DFT results

Task: estimate the GGA-PBEsol result for Mn3Rh in P-4m2.
Answer: DOS within ~0.4 eV of E_F 1.106 states/eV per atom and largest local magnetic moment (spin contribution) 2.026 Bohr magnetons
As measured, Mn3Rh (Pm-3m) has an ordered moment of 3.6 μB (for Mn, 77 K, neutron powder diffraction).

Task: estimate the r²SCAN result for Al₉NbTi₂ in C2/m (+1% biaxial strain parallel to (001)).
Answer: DOS within ~0.4 eV of E_F 0.330 states/eV per atom, strain energy 2.398 meV atom⁻¹ and average in-plane stress (σ_xx + σ_yy)/2 (tensile > 0) 2.549 GPa

Q: What does HSE give for Zr2PdAuGa2 in P-3m1 (P-3m1 order with 25% unlike pairs)?
A: The DOS within ~0.4 eV of E_F is 0.422 states/eV per atom.

Task: estimate the r²SCAN result for Ba3Al2GeSi in C2/c.
Answer: DOS within ~0.4 eV of E_F 0.416 states/eV per atom and configurational energy (Imm2 ordering taken as zero) -0.225 meV atom⁻¹

Q: What does r²SCAN give for La4Ga3 in R-3?
A: The DOS within ~0.4 eV of E_F is 0.935 states/eV per atom, the Voigt–Reuss–Hill shear modulus is 11.57 GPa, the E_VRH is 31.71 GPa, the elastic modulus C11 is 76.50 GPa, the elastic modulus C12 is 35.39 GPa and the elastic modulus C13 is 37.72 GPa.

Q: What does vdW-DF2 give for Sn₃ZrS₇Te in P3m1 (+1.6% [1-100] uniaxial strain, lateral dimensions fixed)?
A: The DOS within ~0.4 eV of E_F is 0.184 states/eV per atom.

Q: What does r²SCAN give for Mn₄CoFe in P2₁/m (lattice fixed to that of FeCoNi₄) (remark: doubtful)?
A: The DOS within ~0.4 eV of E_F is 1.013 states/eV per atom, the spin polarization around the Fermi energy is -3.11 % and the largest local magnetic moment (spin contribution) is 2.860 Bohr magnetons.

Task: estimate the GGA-PBEsol result for WHfO₄ in I4₁md.
Answer: DOS within ~0.4 eV of E_F 0.386 states/eV per atom

Q: What does BEEF-vdW give for GaNiMgO₄ in Imma (+0.5% biaxial strain parallel to (100))?
A: The DOS within ~0.4 eV of E_F is 0.195 states/eV per atom, the spin polarization around the Fermi energy is 80.77 % and the largest local magnetic moment (spin contribution) is 0.771 Bohr magnetons.

Q: What does HSE give for ordered La₄PtSeTe₀.₅S₁.₅ in C2/m (-0.75% biaxial strain parallel to (100))?
A: The DOS within ~0.4 eV of E_F is 0.489 states/eV per atom, the strain energy is 1.723 meV atom⁻¹ and the average in-plane stress (σ_xx + σ_yy)/2 (tensile > 0) is -1.359 GPa.

Task: estimate the r2SCAN+rVV10+SOC result for Zn₄Au₄ScYSr₂ in C2/m.
Answer: DOS within ~0.4 eV of E_F 0.611 states/eV per atom

Q: What does HSE06+D3(BJ) give for Pt₄NbSe₈Te₂ in P3m1 (P = 2 GPa)?
A: The DOS within ~0.4 eV of E_F is 0.267 states/eV per atom.